Calculated properties

HSEsol predicts that orthorhombic YFeO3 (remark: of the electrons alone, at long wavelengths) has a refractive index of 2.24 and a birefringence of 0.0510. In the lab, YFeO3 (Pnma) shows a size of the birefringence of 0.034 (single crystal, n_a - n_b, light along c, wavelengths 1100-1800 nm; later compensator data somewhat smaller, polarization rotation spectrum). PBE0 predicts that NdAlO3 (space group R-3c) has an electronic contribution to the dielectric constant of 4.05. DFT (r2SCAN) predicts that triclinic potassium molybdenum oxide K2Mo2O7 (space group P-1, no. 2) has a volume per atom of 16.0 Å3/atom. In the lab, it shows a volume of 15.79 Å³/atom (diffraction). r2SCANh predicts that orthorhombic barium samarium indium telluride Ba2SmInTe5 (space group Cmc21, no. 36) (remark: 4f levels left out) has a calculated band gap of 1.54 eV. r2SCAN+rVV10 predicts that scheelite HfGeO4 has an atomisation energy per atom of 6.59 eV atom⁻¹. r2SCANh gives berthierite (FeSb2S4) (space group Pnma) an E_form of -0.40 eV atom⁻¹. Measurements on it find a formation enthalpy of -256.2 kJ/mol (298.15 K, critical compilation of equilibrium and calorimetric data). hybrid DFT (HSE06) gives geikielite (MgTiO3) (space group R-3) an electronic contribution to the dielectric constant of 4.10. DFT (PBEsol) gives TlGaTe2 (space group I4/mcm) a vL of 2.61 km s⁻¹, a transverse elastic wave velocity of 1.49 km s⁻¹ and a TD of 158 K. In experiments on TlGaTe2 (I4/mcm), the Debye temperature is 155 K (TlSe type). DFT (PBE) predicts that trirutile CoTa2O6 has a lattice constant a of 4.803 Å and a c-axis lattice parameter of 9.121 Å. In experiments on it, a = 4.736, c = 9.171 Å (powder, neutron diffraction). hybrid DFT (HSE06) gives orthorhombic barium samarium zinc oxide BaSm2ZnO5 (space group Pnma, no. 62) a low-frequency dielectric constant of 23.6. When it is measured, the static permittivity is 18.5 (ceramic, microwave frequency (GHz)). r2SCANh predicts that Heusler Pd2ZrIn has an E_form of -0.82 eV atom⁻¹. DFT (r2SCAN) predicts that orthorhombic KCN (space group Pmmn, no. 59) has a polycrystalline shear modulus G of 6.08 GPa, a Young's modulus (isotropic average) of 16.4 GPa and an effective isotropic Poisson ratio of 0.344.